Computed values

Crystal	Space group	System	experiment	Method	Result
SrZn2Ge2	I4/mmm, No. 139	uniaxial strain ε = -2% along [100]	-	DFT (PBE)	electronic density of states near the Fermi level (within about 0.2 eV) 0.257 states/eV per atom
Ba2FeWO6	Fm-3m	-1% biaxial strain in the (001) plane	unstrained Ba2FeWO6 (I4/m): ordered moment = 3.49 μB (for Fe, 10 K, neutron powder diffraction)	DFT (PBEsol)	electronic density of states near the Fermi level (within about 0.2 eV) 0.228 states/eV per atom; spin polarization ratio near the Fermi energy -100 %; maximum atom-resolved spin moment 3.649 Bohr magnetons; elastic strain energy 1.957 meV/atom; mean in-plane stress (negative in compression) -2.358 GPa